Calculated properties

[DFT (LDA)] C3Ge3Sn2 (space group #6) (remark: doubtful: it relaxed to a cell whose proportions differ from the given one's by over 8%): electronic density of states at the Fermi level N(EF) = 0.155 states/eV per atom
[DFT-PBE] GePt2Ru2Si3 (space group #6), (001) biaxial strain, ε = +1.5%: V/N = 15 A^3/atom
[DFT-PBEsol] MoS8TaV2 (space group #187), (0001) biaxial strain, ε = +1.5%: electronic density of states near the Fermi level (within about 0.4 eV) = 0.417 states/eV per atom, near-EF spin polarization = -18.73 %, maximum local spin moment = 0.967 Bohr magnetons
[MACE-MPA-0 (machine-learned potential)] S4TiZr (space group #65): V/N = 21 A^3/atom
[DFT-PBEsol] Na2O (space group Pn-3m) (remark: doubtful): harmonic average of the effective mass of holes over crystal directions = 0.792 m_e
[DFT-r2SCAN] GaAlInP3 (space group P3m1): formation energy from the elements = -0.5 eV atom⁻¹
[AM05] CNbSi (space group #43), at 1.5 gigapascals: electronic density of states near the Fermi level (within about 0.2 eV) = 0.439 states/eV per atom
[PET-OMat-S (machine-learned potential)] GeNiPtSi (space group #99) (remark: without LO-TO splitting): maximum zone-center phonon frequency (no LO-TO splitting) = 290 cm^-1
[rev-vdW-DF2] GeO2Pb (space group #8): calculated bandgap energy = 1.5 eV
[HSE06@PBE] rhombohedral potassium niobate, ε_[11-20] = -0.5%, uniaxial: calculated bandgap energy = 4.2 eV
[HSE06@PBE] lead(II) fluoride (space group #19): calculated direct gap Eg,dir = 5.585 eV [experiment: PbF2 (cubic, Fm-3m): band gap = 5.0 eV]
[DFT (LDA)] H4Li3Na (space group #47): average electron effective mass = 0.35 m_e
[PET-OMat-S (machine-learned potential)] Fe3Co10Pd (space group P3m1): formation energy from the elements = 0.1 eV atom⁻¹
[GW (G₀W₀@PBE)] SnSi3C4 (space group P-43m), -3.6% uniaxial strain along [111]: calculated bandgap energy = 2.2 eV
[GFN1-xTB (tight binding)] face-centered cubic palladium: V/N = 16 A^3/atom [experiment: volume = 14.71 Å³/atom (diffraction)]
[DFT (LDA)] chromium nitride (space group #194): ρ_calc = 7.169 g cm⁻³, ⟨dNN⟩ = 1.978 Å, a = 2.636 Å, c-axis length = 10.16 Å, mean distance d_avg of the 6 nearest atoms from the Cr site = 1.982 Å [experiment: CrN (cubic, Fm-3m): density = 6.14 g/cm³ (theoretical density)]
[DFT-PBE] Al3InP4 (space group #38) (remark: without LO-TO splitting): maximum zone-center phonon frequency (no LO-TO splitting) = 421 cm^-1
[DFT-PBE] CMn2Ta3 (space group #213): total magnetic moment per atom = 0.0 Bohr magnetons per atom
[SevenNet-l3i5 (machine-learned potential)] Mn3Co2Pt5 (space group P2/m) (remark: without LO-TO splitting): maximum zone-center phonon frequency (no LO-TO splitting) = 275 cm^-1
[DFT (LDA)] AgGeTm (space group #189): V/N = 19 A^3/atom
[DFT-PBE] YSc2N3 (space group P-3m1), -2% uniaxial strain along [0001]: average Poisson strain = 0.398 %
[DFT-PBE] wurtzite aluminum nitride (space group #186): V/N = 11 A^3/atom [experiment: volume = 10.43 Å³/atom (diffraction)]
[DFT-PBE] O5WZr (space group #107): average electron effective mass = 0.44 m_e
[DFT-PBEsol] In4GaAlN6 (space group P3m1): elastic stiffness constant C44 = 53.46 GPa, Poisson's ratio (Voigt–Reuss–Hill average) = 0.316, Vickers hardness predicted by an empirical model = 9.515 GPa, longitudinal sound velocity vl (polycrystalline) = 6.067 km s⁻¹, speed of sound (shear waves, polycrystal) = 3.148 km s⁻¹, Debye temperature from elastic constants = 436.0 K
[DFT (LDA)] Hg2SSe (space group R-3m): formation energy from the elements = -0.1 eV atom⁻¹
[DFT-PBEsol] N8Ti7Zr (space group #12), (001) biaxial strain, ε = +1%: electronic density of states near the Fermi level (within about 0.4 eV) = 0.400 states/eV per atom, strain energy per atom = 3.152 meV/atom, average in-plane normal stress (+ tensile, − compressive) = 5.510 GPa
[MACE-MPA-0 (machine-learned potential)] tetragonal perovskite LaLiO6Ti2 (remark: without LO-TO splitting): maximum zone-center phonon frequency (no LO-TO splitting) = 792 cm^-1
[GW (G₀W₀@PBE)] Al3GaN4 (space group #215): calculated direct gap Eg,dir = 4.756 eV [experiment: Al3GaN4 (alloy, P63mc): band gap = 5.2 eV (film, doped, 295 K, photoluminescence)]
[vdW-DF-C09] MnP-type iron monophosphide, (010) biaxial strain, ε = +1% (remark: doubtful): electronic density of states near the Fermi level (within about 0.2 eV) = 0.230 states/eV per atom
[DFT (LDA)] MoN2Zr (space group #164), (11-20) biaxial strain, ε = -1.5%: electronic density of states near the Fermi level (within about 0.2 eV) = 0.331 states/eV per atom
[PET-OMAD-S+D3(BJ) (machine-learned potential)] InGa3NAs3 (space group Pmm2): shear modulus (VRH average) = 39.24 GPa, Hill-averaged Young's modulus = 101.4 GPa
[DFT-PBEsol] Al3As6Ga4P (space group #160), at 1.5 gigapascals: a = 3.963 Å, c-axis length = 67.91 Å, ρ_calc = 4.533 g cm⁻³, ⟨dNN⟩ = 2.418 Å